DFT results

rhombohedral AlMoO3 (R-3) by r2SCAN+U → magnetisation 0.00 T, lead of parallel spins over the best other order -463 meV per magnetic atom
tetragonal FeAl (P4/mmm) by DFT (r2SCAN) → magnetisation 0.00 T, size of the spin polarisation at Fermi level 0.00 %, lead of parallel spins over the best other order -179 meV per magnetic atom
tetragonal FeCr2O4 (I41/amd) by DFT (r2SCAN) (remark: the magnetic order is undecided) → magnetisation 0.16 T; vs measured: FeCr2O4 (Fd-3m): saturation moment per atom = 0.1143 μB (powder)
Li2Ni23O24 (P2/m) by r2SCAN+U → magnetisation 0.00 T, lead of parallel spins over the best other order -102 meV per magnetic atom
triclinic Gd8Si4O19 (P1) by DFT (r2SCAN) (remark: the magnetic order is undecided) → magnetisation 0.00 T
monoclinic HfV2O6 (C2/m) by hybrid DFT (HSE06) (remark: the magnetic order is undecided) → magnetisation 0.19 T, lead of parallel spins over the best other order -0.6 meV per magnetic atom
FrNb3O6 (R-3) by r2SCAN+rVV10 → magnetisation 0.00 T
double perovskite Ba2CaIrO6 by DFT (r2SCAN) → magnetisation 0.00 T
angelellite (Fe4O3(AsO4)2) (P-1) by r2SCAN+U → magnetisation 0.00 T, lead of parallel spins over the best other order -143 meV per magnetic atom
La16Ni7VO24F16 (P1) by r2SCAN+U (remark: the magnetic order is undecided) → magnetisation 0.01 T, lead of parallel spins over the best other order -40 meV per magnetic atom
Ba4Mn4MoO3(PO4)(P2O7)3 (P1) by r2SCAN+U (remark: the magnetic order is undecided) → magnetisation 0.18 T, lead of parallel spins over the best other order -12 meV per magnetic atom
trigonal Ni3Pt8Cu (P-3m1) by DFT (r2SCAN) (remark: the magnetic order is undecided) → magnetisation 0.12 T, size of the spin polarisation at Fermi level 1 %, lead of parallel spins over the best other order -30 meV per magnetic atom